Calculated properties

Calculations on intermetallic MnCoPdNi (110) in Pmm2 (8.5 Å film) with PBEsol yield a net magnetic moment of 1.6 μB/atom.
With r²SCAN, we obtain for Ti2Mo2CN3 (100) in Imm2 (4.3 Å film) a density of states within about 0.2 eV of the Fermi level of 0.593 states/eV per atom.
With GLLB-SC, we obtain for the point defect Sn_i[0] in SnSi4C5 in P3m1 (30-atom cell) a calculated widest gap near the Fermi level of 1.039 eV and a calculated gap between filled and empty levels of 1.039 eV.
Calculations on a sheet of BiTeI in P3m1 (1 layer) with PBE+D3(BJ) yield a cleavage energy of 0.3 J/m2.
Calculations on Ca2MgCdN2I2 in Cmm2 with HSE06@PBE yield a calculated band gap of 1.7 eV.
Calculations on Ga2PAs (11-20) in P3m1 (5.9 Å film) with HSE06@PBE yield an ionization energy of 5.8 eV.
Calculations on Al5PAs4 (11-20) in R3m (8.0 Å film) with PBE yield a surface energy of 0.7 J/m2.
Calculations on a neutral N vacancy (site 3 of 8) in GeSi2N4 in Pm (28-atom cell) with PBE (remark: doubtful) yield a net spin moment of the cell of 0.500 μB and a largest spin moment on one atom of 0.077 μB.
Calculations on ZrTa2HfN2 in P4mm with PBEsol yield a density of states within about 0.4 eV of the Fermi level of 0.551 states/eV per atom.
Calculations on an ultrathin sheet of WSeTe in P-3m1 (4 layers) with r2SCAN+D3(BJ) yield an electron affinity of 3.4 eV.
With r²SCAN, we obtain for the (110) surface of MnRhP4 (manganese rhodium phosphide) in P2/m (9.7 Å film) (remark: doubtful) a work function of 5.1 eV.
Calculations on the (11-20) surface of wurtzite InP in P63mc (4.1 Å film) with HSE06@PBE yield a calculated smallest direct gap of 2.703 eV. When InP (P63mc) is measured, the band gap is 1.42 eV (nanostructure, 300 K, photoluminescence).